Computed values

1. rhombohedral Cu2TiSnO6 (R3, no. 146): MACE-MPA-0 (machine-learned potential) (remark: without LO-TO splitting) highest-frequency Γ mode without LO–TO splitting 618 cm-1
2. rhombohedral ZrSn3S8 (R-3m, no. 166): PET-OMAD-S+D3(BJ) (machine-learned potential) (remark: without LO-TO splitting) highest-frequency Γ mode without LO–TO splitting 333 cm-1
3. orthorhombic Ca2TiSnO6 (Amm2, no. 38): rigid-ion Morse (force field) (remark: doubtful; without LO-TO splitting) highest-frequency Γ mode without LO–TO splitting 836 cm-1
4. hexagonal MoP, -2.4% biaxial strain in the (0001) plane, other dimensions held: PBE (remark: without LO-TO splitting) highest-frequency Γ mode without LO–TO splitting 430 cm-1; vs measured: unstrained MoP (P-6m2): highest zone-centre phonon = 409 cm⁻¹ (single crystal, Raman at room temperature)
5. trigonal Ga3Al3P5As (P3m1, no. 156): GFN1-xTB (tight binding) (remark: without LO-TO splitting) highest-frequency Γ mode without LO–TO splitting 401 cm-1
6. CdI2-type PdTe2, -1% biaxial strain in the (0001) plane: PBEsol (remark: without LO-TO splitting) highest-frequency Γ mode without LO–TO splitting 188 cm-1
7. Li3SrGaTe4 (P-43m): BLYP (remark: without LO-TO splitting) highest-frequency Γ mode without LO–TO splitting 352 cm-1
8. tetragonal SiGe (I-4m2, no. 119), -2.4% biaxial strain in the (001) plane: GFN1-xTB (tight binding) (remark: without LO-TO splitting) highest-frequency Γ mode without LO–TO splitting 450 cm-1; vs measured: Si0.5Ge0.5 (diamond-type random alloy, Fd-3m): highest zone-centre phonon = 490 cm⁻¹ (film, 300 K, Raman scattering)
9. tetragonal CdAs2 (I4122, no. 98), +1% biaxial strain in the (001) plane: CHGNet 0.3.0 (machine-learned potential) (remark: without LO-TO splitting) highest-frequency Γ mode without LO–TO splitting 188 cm-1
10. CSi3 (P3m1): PBE (remark: without LO-TO splitting) highest-frequency Γ mode without LO–TO splitting 697 cm-1
11. orthorhombic WMo (Cmmm, no. 65), -4.5% biaxial strain in the (001) plane: PBE (remark: without LO-TO splitting) highest-frequency Γ mode without LO–TO splitting 238 cm-1
12. rhombohedral Au3SbS3 (R3c, no. 161): PET-OMat-S+D3(BJ) (machine-learned potential) (remark: without LO-TO splitting) highest-frequency Γ mode without LO–TO splitting 352 cm-1